Simulation summary

Within r²SCAN+U, VCr₃Na₃O₈ (C2) is found to have a cell volume per atom of 11 Å^3/atom.

Within r²SCAN, NiCu5In2 (P4/mmm) is found to have a cell volume per atom of 14 Å^3/atom.

Within r²SCAN, InIr₂Ca₆ (Immm) is found to have a cell volume per atom of 28 Å^3/atom.

Rh₂LaSrO₆ (Imm2) was studied in r²SCAN, where its cell volume per atom equals 12 Å^3/atom.

Zn₂Co₃Ti₂ (R3̄m) was studied in r²SCAN, where its cell volume per atom equals 13 Å^3/atom.

Within r²SCAN+rVV10, ordered FeTe₀.₂₅Se₀.₇₅ (Amm2) is found to have a cell volume per atom of 22 Å^3/atom.

Within r²SCAN, RhY₂As (Amm2) is found to have a cell volume per atom of 22 Å^3/atom.

Within r²SCAN+rVV10, Sr₄SbAsBr₂ (P2/m) is found to have a cell volume per atom of 34 Å^3/atom.

Within r²SCAN, EuIr2B2 (Fddd) is found to have a cell volume per atom of 15 Å^3/atom. Experiment gives it a volume of 14.99 Å³/atom (diffraction).

MgMo₂O₁₀P₂ (P1̄) was studied in r²SCAN+U, where its cell volume per atom equals 12 Å^3/atom.

Within r²SCAN, CdPd₆Ce (P4/mmm) is found to have a cell volume per atom of 17 Å^3/atom.

Within r²SCAN, SnInAg₂Sr (Imm2) is found to have a cell volume per atom of 26 Å^3/atom.

AlZn₅Au₆ (C2/m) was studied in r²SCAN, where its cell volume per atom equals 16 Å^3/atom.

IrF3 (C2/m) was studied in r²SCAN+rVV10, where its cell volume per atom equals 13 Å^3/atom. Measurements on IrF3 (R-3c) find a volume of 12.13 Å³/atom (diffraction).

Within r²SCAN+U+rVV10, TiTl₃Cl₆ (P2₁/c) is found to have a cell volume per atom of 28 Å^3/atom.

Within r²SCAN, Pt₂Co (Pnma) is found to have a cell volume per atom of 14 Å^3/atom.

Within r²SCAN, Li4CeO4 (Cmcm) is found to have a cell volume per atom of 11 Å^3/atom.

Within r²SCAN, PdYTeO₆ (P3̄1c) is found to have a cell volume per atom of 13 Å^3/atom.

Within r²SCAN+U, VF3 (P21/c) is found to have a cell volume per atom of 13 Å^3/atom. Measurements on VF3 (R-3c) find a volume of 12.95 Å³/atom (diffraction).

V₂PtCaO₈ (P3̄m1) was studied in r²SCAN, where its cell volume per atom equals 14 Å^3/atom.

TlH₆As₃O₁₁ (C2/m) was studied in r²SCAN, where its cell volume per atom equals 12 Å^3/atom.

Within r²SCAN, Ir₂RuScB (P4/mmm) is found to have a cell volume per atom of 14 Å^3/atom.

Within r²SCAN, HfPtBa₂O₆ (Fm3̄m) is found to have a cell volume per atom of 14 Å^3/atom.

C₁₂H₁₀N₂O₅ (P1̄) was studied in r²SCAN+rVV10, where its cell volume per atom equals 9 Å^3/atom.